When unstrained Co2B (tetragonal I4/mcm) is measured, the ordered moment is 0.76 μB (for Co, magnetization). Calculations on tetragonal Co$_{2}$B (dicobalt boride) [#140] (-0.8% biaxial strain in the (001) plane) with LDA yield a density of states within about 0.2 eV of the Fermi level of 1.059 states/eV per atom, a spin polarisation near the Fermi level of -50.48 % and a largest spin moment on one atom of 0.884 μB. Calculations on SrCu4Ag [R3m] with r2SCAN (remark: doubtful) yield an energy of mixing from SrAg5 and SrCu5 in the F-43m structure of 18.13 meV/atom.